DFT results

* α-Sn [Fd-3m, No. 227]: r2SCAN+rVV10 shear modulus of a randomly oriented polycrystal 25.7 GPa, Young's modulus (isotropic average) 64.9 GPa, Poisson's ratio (polycrystalline average) 0.261, stiffness matrix element C11 68.8 GPa, stiffness matrix element C12 33.4 GPa, stiffness matrix element C13 33.4 GPa [expt.: C11 = 69 GPa (inelastic neutron scattering), C12 = 29.3 GPa (gray tin, 300 K); Sn (I41/amd): Poisson's ratio = 0.36; Sn (body-centred tetragonal, I41/amd): shear modulus = 19 GPa; Sn (β (tetragonal), I41/amd): Young's modulus = 44 GPa]
* BeAlSiO4(OH) [P21/c]: r2SCAN+rVV10 shear modulus of a randomly oriented polycrystal 101 GPa, Young's modulus (isotropic average) 250 GPa, Poisson's ratio (polycrystalline average) 0.238, stiffness matrix element C11 300 GPa, stiffness matrix element C12 88.2 GPa, stiffness matrix element C13 106 GPa